Crystal & Space group & Functional & Result & measured \\
\hline
CsSn$_2$Cl$_5$ & I4/mcm, No. 140 & r²SCAN+rVV10 & cell volume per atom 30.0 Å3/atom & volume = 30.91 Å³/atom (diffraction) \\
KCaBr3 & Cmcm & r²SCAN+rVV10 & net magnetization 0.00 μB/atom & - \\
SrAg$_2$Si$_2$ & I4/mmm, No. 139 & r²SCAN & cell volume per atom 20.2 Å3/atom & volume = 20.11 Å³/atom (diffraction) \\
thallium indium sulfide-II & - & r²SCAN+rVV10, averaged at 300 K & average hole effective mass 0.38 m₀ & - \\